DFT results

[hybrid DFT (HSE06)] Cu2ScAlS3Se (P1): calculated min. direct gap = 2.808 eV, reciprocal of the direction-averaged inverse hole effective mass = 1.376 m_0
[HISS] SrCuH3 (Cmc2_1), under an applied pressure of 5 GPa: calculated min. direct gap = 2.595 eV
[DFT (PBEsol)] In3ScO6 (R-3): calculated min. direct gap = 2.137 eV
[GW (G0W0 from HSE06)] AgCuZnSnSe4 (I-4): calculated min. direct gap = 0.787 eV [experiment: AgCuZnSnSe4 (alloy, I-4): band gap = 1.12 eV (film)]
[DFT (LDA)] CdMgSSe (R3m): calculated min. direct gap = 0.953 eV
[B3PW91] InAlN2 (R3m), -1.5% biaxial strain in the (10-10) plane: calculated min. direct gap = 2.354 eV [experiment: Al0.5In0.5N (alloy, wurtzite, P63mc): optical gap = 2.56 eV (film, sputtered on sapphire, degenerate n-type 10^20-10^21 cm-3, Burstein-Moss shifted)]
[GW (G0W0 from HSE06)] Rb2BeO2 (I4/mmm), lattice fixed to that of K2BeO2: calculated min. direct gap = 5.642 eV
[TPSSh] Ti6In2O (Fm-3m) (remark: doubtful): calculated min. direct gap = 0.501 eV
[hybrid DFT (HSE06)] B4NP3 (P3m1): calculated min. direct gap = 1.432 eV, reciprocal of the direction-averaged inverse hole effective mass = 0.346 m_0
[DFT (LDA)] SnZnS2 (R3m), +0.75% equibiaxial strain in (0001): calculated min. direct gap = 0.872 eV
[hybrid DFT (HSE06)] GaB2As3 (P3m1), lattice fixed to that of GaB2P3 (remark: doubtful): calculated min. direct gap = 1.566 eV
[M06] double perovskite Ba2MgWO6: calculated min. direct gap = 5.281 eV
[hybrid DFT (HSE06)] RbLaS2 (P-3m1): calculated min. direct gap = 3.881 eV
[DD-r2SCANH] AlO (Imm2), lattice fixed to that of GaO: calculated min. direct gap = 4.581 eV
[B1WC] ordered Sr0.75Ca0.25Br2 (I4/mmm), +3% strain along [001], no Poisson relaxation: calculated min. direct gap = 5.049 eV
[hybrid DFT (HSE06)] KRhSe2 (R3m), biaxially strained by +3% in the (0001) plane, cell otherwise fixed: calculated min. direct gap = 1.774 eV, E_strained − E_unstrained = 19.76 meV/atom, avg. in-plane stress (+ = tension) = 4.343 GPa